| compound | symmetry | system | method | remark | result | experiment |
|---|---|---|---|---|---|---|
| calcium metatantalate (CaTa$_{2}$O$_{6}$) | P4$_{2}$/mnm, no. 136 | biaxially strained by +2.4% in the (100) plane | CHGNet 0.3.0 (machine-learned potential) | - | energy relative to the unstrained cell 9.482 meV/atom; mean in-plane stress, positive in tension 5.072 GPa | - |
| BaSrZrNbO$_{6}$ | P4mm, no. 99 | biaxially strained by -2.4% in the (100) plane | DFT-PBE | - | lattice constant c 8.113 Å; density 6.064 g/cm³; mean distance to the nearest neighbour 2.191 Å; shortest distance from Sr to its first shell of neighbours 2.817 Å; longest distance from Sr to its first shell of neighbours 2.921 Å; strain normal to the (100) plane 1.496 % | - |
| Sb$_{3}$In$_{2}$ | P$\bar{3}$m1, no. 164 | - | DFT-PBE | - | density of states within about 0.2 eV of the Fermi level 0.485 states/eV per atom | - |
| TiBiFe₂O₆ | R3, #146 | -2.25% uniaxial strain along [0001] | DFT-r2SCAN | not the ground state | density of states within about 0.2 eV of the Fermi level 0.457 states/eV per atom; spin polarisation near the Fermi level -100 %; largest spin moment on one atom 3.902 μB | - |
| Y$_{2}$In$_{3}$BN$_{6}$ | Cm, no. 8 | - | DFT (LDA) | - | mean electron mass 0.23 electron masses | - |
| Mn$_{6}$Mg$_{2}$CN | P4/mmm, no. 123 | - | PET-OMat-S (machine-learned potential) | - | volume 11.7 Å³ per atom | - |
| Mg3Zn3SSe5 | Cm | +2.25% biaxial strain in the (001) plane, other dimensions held | DFT-PBE | - | hole mass (harmonic mean over directions) 0.381 m_e; energy relative to the unstrained cell 8.563 meV/atom; mean in-plane stress, positive in tension 2.459 GPa | - |
| LuMn$_{4}$Al$_{8}$ | I4/mmm, no. 139 | under 8 GPa pressure | optB86b-vdW | - | calculated band gap 0.00 eV | - |
| ordered PbSe$_{0.125}$Te$_{0.875}$ | C2/m, no. 12 | - | GFN1-xTB (tight binding) | without LO-TO splitting | top optical phonon 178 cm⁻¹ | - |
| dinickel germanide (Ni$_{2}$Ge) | P6$_{3}$/mmc, no. 194 | - | DFT-PBEsol | - | density of states within about 0.2 eV of the Fermi level 0.600 states/eV per atom | - |
| HfZrCN | Cm, no. 8 | ε = +1.6% along [100], all other strain components zero | DFT (LDA) | - | density of states within about 0.4 eV of the Fermi level 0.235 states/eV per atom; energy relative to the unstrained cell 4.433 meV/atom; uniaxial stress, positive in tension 7.920 GPa | - |
| ordered NiGe$_{0.5}$Si$_{0.5}$ | P2$_{1}$, no. 4 | - | PET-OMat-S (machine-learned potential) | - | shear modulus (Hill average) 32.65 GPa; Young's modulus (Hill average) 91.07 GPa; Poisson's ratio (Hill average) 0.395; longitudinal speed of sound in a polycrystal 5.053 km/s; transverse speed of sound in a polycrystal 2.109 km/s; elastic Debye temperature 307.4 K | - |
| ordered Sn$_{0.2}$Si$_{0.3}$Ge$_{0.5}$ | C2, no. 5 | - | DFT-PBEsol | - | hole mass (harmonic mean over directions) 0.102 m_e | - |
| MnFe$_{6}$Pt | Cmmm, no. 65 | under 3 GPa pressure | PW91 | - | calculated band gap 0.00 eV | - |
| stishovite (SiO2) | P42/mnm | -3.6% uniaxial strain along [110] | MACE-MPA-0 (machine-learned potential) | - | volume 7.9 Å³ per atom | unstrained SiO2 (P42/mnm): volume 7.75 Å³/atom (diffraction) |
| perovskite KMgF3 | Pm-3m | - | HSEsol | - | calculated band gap 9.39 eV | - |
| ordered Sn$_{0.75}$Si$_{0.25}$O$_{2}$ | P2, no. 3 | - | HSE06@PBE | - | calculated smallest direct gap 3.485 eV | - |
| LiPSe2 | Cc | - | PET-MAD-S 1.6 (machine-learned potential) | - | shear modulus (Hill average) 15.24 GPa; Young's modulus (Hill average) 36.92 GPa; highest zone-centre vibration of the computed cell 399.0 cm⁻¹; Poisson's ratio (Hill average) 0.211; longitudinal speed of sound in a polycrystal 3.349 km/s; transverse speed of sound in a polycrystal 2.027 km/s | - |
| Co$_{6}$PtPd | P4/mmm, no. 123 | lattice fixed to that of Co$_{6}$PtNi | DFT-PBEsol | - | density of states within about 0.2 eV of the Fermi level 1.132 states/eV per atom; spin polarisation near the Fermi level -64.65 %; largest spin moment on one atom 1.692 μB | - |
| YSc2Al2N5 | Immm | - | rev-vdW-DF2 | doubtful: it includes the strain energy of another functional's geometry | energy of formation -1.63 eV per atom | - |
| Heusler FeCo2Ge | Fm-3m | - | revPBE | doubtful | density of states within about 0.2 eV of the Fermi level 0.550 states/eV per atom; spin polarisation near the Fermi level -32.37 % | - |
| scandium aluminate (ScAlO$_{3}$) | Pm$\bar{3}$m, no. 221 | - | DFT-PBE | - | lowest optical phonon at the zone centre (negative if imaginary) -263.7 cm⁻¹ | - |
| In$_{2}$GaAlSe$_{6}$ | P$\bar{6}$m2, no. 187 | - | PET-MAD-S 1.6+D3(BJ) (machine-learned potential) | - | volume 24.2 Å³ per atom | - |
| cubic BaNbO$_{3}$ | - | [110], [001] shear strain component = +1.5% | MACE-MPA-0 (machine-learned potential) | - | energy relative to the unstrained cell 0.572 meV/atom; shear stress 0.858 GPa | - |